BaAlIn3 in I4mm, on the lattice of BaMgIn3
functional: HSEsol
theoretical band gap: 0.0 eV

Ag<sub>2</sub>InGaSe<sub>2</sub>Te<sub>2</sub> in C2, (001) plane strained biaxially by +3%
functional: r2SCAN+rVV10
theoretical band gap: 0.5 eV

LaLu<sub>2</sub>Ga<sub>2</sub> in I4/mmm
functional: hybrid DFT (HSE06)
theoretical band gap: 0.0 eV

Pb2HgZnTe4 in Pmm2
functional: hybrid DFT (HSE06)
theoretical band gap: 0.6 eV

Pt<sub>3</sub>S<sub>2</sub>O<sub>2</sub>Te<sub>2</sub> in Cm
functional: DFT (r2SCAN)
theoretical band gap: 0.0 eV

Cs<sub>2</sub>InCl<sub>5</sub> in I4mm
functional: DD-r2SCANH
theoretical band gap: 7.1 eV

Ca<sub>4</sub>YScSe<sub>6</sub> in C2/m
functional: BEEF-vdW
theoretical band gap: 0.0 eV

NaAl<sub>2</sub>S<sub>3</sub>I in Cm
functional: hybrid DFT (HSE06)
theoretical band gap: 3.4 eV

ordered Cd<sub>0.25</sub>Zn<sub>0.75</sub>Se in P-4m2
functional: DFT (LDA)
theoretical band gap: 0.9 eV
observed: Cd0.25Zn0.75Se (alloy, F-43m): band gap 2.46 eV (film, 15 K, photoluminescence)

Y<sub>3</sub>TaO<sub>7</sub> in C222<sub>1</sub>
functional: HSEsol
theoretical band gap: 5.2 eV

ScHf3O2S2 in P3m1, on the lattice of ScHf3C2S2
functional: hybrid DFT (HSE06)
theoretical band gap: 0.0 eV

Ba<sub>2</sub>AuSb in Fm-3m, (001) plane strained biaxially by +3%
functional: M08-HX
theoretical band gap: 2.7 eV

Cu<sub>3</sub>Al in Immm, fixed Au<sub>3</sub>Al cell
functional: hybrid DFT (HSE06)
theoretical band gap: 0.0 eV

hexagonal yttrium disilicide, +1.2% [1-100] uniaxial strain
functional: hybrid DFT (HSE06)
theoretical band gap: 0.0 eV
observed: unstrained YSi2 (phase not stated): band gap 0 eV (metallic, no gap)

ScZrRuCu in F-43m, on the lattice of ScZrRuIr
functional: DFT (r2SCAN)
theoretical band gap: 0.0 eV

AgCNS in Pnnm
functional: GW (G0W0 from HSE06)
theoretical band gap: 4.2 eV
observed: AgCNS (C2/c): band gap 3.4 eV (powder, nanostructure, diffuse reflectance)

Mg<sub>2</sub>HgPb in Fm-3m, fixed Mg<sub>2</sub>HgGe cell
functional: BLYP
theoretical band gap: 0.0 eV

tetragonal zircon bismuth vanadate, +3% [001] uniaxial strain
functional: DFT (PBEsol)
theoretical band gap: 2.4 eV

TaNi<sub>6</sub>Cd in P4/mmm, fixed TaNi<sub>6</sub>In cell
functional: HISS+SOC
theoretical band gap: 0.0 eV

CsMgAuSe2 in P2/c
functional: hybrid DFT (HSE06)
theoretical band gap: 3.1 eV

Ba<sub>6</sub>Sn<sub>2</sub>PbGe<sub>3</sub> in C2
functional: DFT (r2SCAN)
theoretical band gap: 0.0 eV

In<sub>2</sub>Sb<sub>2</sub>S<sub>3</sub>Se<sub>3</sub> in R3m, (0001) plane strained biaxially by +2%
functional: optB88-vdW
theoretical band gap: 0.8 eV

Cu<sub>2</sub>InGaSe<sub>2</sub>S<sub>2</sub> in Fmm2
functional: DFT (PBEsol)
remark: doubtful: the gap is so narrow that the bands may be crossed or inverted
theoretical band gap: 0.1 eV
observed: Cu2InGaSe2S2 (alloy, I-42d): band gap 1.56 eV (nanostructure, 295 K, optical absorption)

ordered ZnS<sub>0.5</sub>Te<sub>0.5</sub> in C2
functional: revTPSS
theoretical band gap: 1.1 eV
observed: ZnS0.5Te0.5 (alloy): band gap 2.36 eV

α-lead(II) oxide, +3% biaxial (110) strain at constant perpendicular cell length
functional: r2SCAN+rVV10
theoretical band gap: 1.8 eV
observed: unstrained PbO (litharge (α, tetragonal), P4/nmm): band gap 1.9 eV

BaFeO<sub>3</sub> in Pm-3m, -2.25% biaxial (001) strain at constant perpendicular cell length
functional: hybrid DFT (HSE06)
theoretical band gap: 0.0 eV

zinc-blende InSb in F-43m, -2% uniaxial strain along [110]
functional: hybrid DFT (HSE06)
remark: doubtful: the k-mesh, or the interpolation on it, may be too coarse
theoretical band gap: 0.3 eV
observed: unstrained InSb (zinc blende, F-43m): band gap 0.17 eV (300 K, FTIR transmittance)

SbNTe in P21/c, +1% biaxial strain in the (001) plane
functional: DD-RSH-CAM+SOC
remark: doubtful: the cells may differ in a second way, such as a distortion that only some of them made, so their differences needn't come from the stated change
theoretical band gap: 1.2 eV

TaZrVN<sub>3</sub> in P-6, fixed TaNbVN<sub>3</sub> cell
functional: r2SCAN+SOC
theoretical band gap: 0.0 eV

NbPt<sub>3</sub> in Pm-3m, fixed NbIr<sub>3</sub> cell
functional: r2SCAN-L
theoretical band gap: 0.0 eV

CeCoGe3 in I4mm, +0.5% uniaxial strain along [100]
functional: r2SCAN+SOC
theoretical band gap: 0.0 eV
observed: unstrained CeCoGe3 (I4mm): band gap 0 eV (a metal, no gap)

InAl<sub>3</sub>N<sub>2</sub>As<sub>2</sub> in P3m1, shear strain of +1.2% between the [1-100] and [11-20] directions
functional: HSE12s
theoretical band gap: 0.0 eV